Calculated properties

YLuSi<sub>2</sub>O<sub>7</sub> (space group C2) was studied in r²SCAN, where its formation energy from the elements equals -3.50 eV atom⁻¹. TiNb<sub>5</sub>W<sub>2</sub>Al<sub>4</sub> (space group I4mm) (+1.2% shear strain between [110] and [001]) was studied in MACE-MPA-0 (machine-learned potential) (remark: doubtful: the cells may differ in a second way, such as a distortion that only some of them made, so their differences needn't come from the stated change; without LO-TO splitting), where its maximum zone-center phonon frequency (no LO-TO splitting) equals 310 cm-1. Within BEEF-vdW, CoSi2Al6 (space group P-62m) is found to have a DOS near E<sub>F</sub> (about ±0.2 eV) of 0.223 states/eV per atom. Within LDA (VWN), TiSn<sub>2</sub>S<sub>5</sub>Se (space group P3m1) (remark: doubtful: the gap is so narrow that the bands may be crossed or inverted) is found to have a theoretical smallest direct gap of 0.207 eV. Pb<sub>2</sub>MgSnS<sub>4</sub> (space group P2/m) was studied in r²SCAN (remark: without LO-TO splitting), where its maximum zone-center phonon frequency (no LO-TO splitting) equals 249 cm-1. Within PBEsol, ZrCo<sub>2</sub>Zn (space group Fm-3m) is found to have a V/N of 13.1 Å3/atom. Sc<sub>4</sub>Si<sub>3</sub>GeO<sub>14</sub> (space group Pm) was studied in LDA (remark: doubtful: it includes the strain energy of another functional's geometry), where its formation energy from the elements equals -3.26 eV atom⁻¹. NiAuSn (space group I4/mmm) was studied in HSE06, where its V/N equals 17.2 Å3/atom. Within r²SCAN, Hg<sub>3</sub>S<sub>2</sub>Te (space group R3m) is found to have a wavenumber of the lowest-lying optical phonon at the Brillouin zone centre (negative if imaginary) of 15.30 cm-1. CoCuAl<sub>2</sub> (space group Fm-3m) (on the lattice of IrCuAl2) was studied in SCAN (remark: doubtful), where its total magnetic moment per atom equals 0.31 Bohr magnetons per atom. Within r²SCAN, NbSbO<sub>5</sub> (space group P4/n) (remark: without LO-TO splitting) is found to have a maximum zone-center phonon frequency (no LO-TO splitting) of 904 cm-1. CaPtAs (space group P-6m2) (on the lattice of LaPtAs) was studied in HSE06, where its DOS near E<sub>F</sub> (about ±0.2 eV) equals 0.391 states/eV per atom and its average band velocity magnitude at E<sub>F</sub> equals 6.902 10⁵ m/s. Within PBEsol, CaMg<sub>2</sub>Te<sub>3</sub> (space group Immm) is found to have a static relative permittivity of 21.9. Within HSE06, CaCd<sub>3</sub>O<sub>4</sub> (space group Pmmm) is found to have a wavenumber of the lowest-lying optical phonon at the Brillouin zone centre (negative if imaginary) of 100.8 cm-1. Experimentally, MgZn2O3 (alloy, P63mc) has a band gap of 3.99 eV (film, optical transmission). Within DD-RSH-CAM, MgZn<sub>2</sub>O<sub>3</sub> (space group I-4m2) (at 6 GPa) is found to have a theoretical smallest direct gap of 4.876 eV. Within r²SCAN, WV<sub>2</sub>Cr (space group P4mm) is found to have a DOS near E<sub>F</sub> (about ±0.4 eV) of 0.929 states/eV per atom and a highest zone-center phonon frequency of the computed cell of 332.6 cm-1.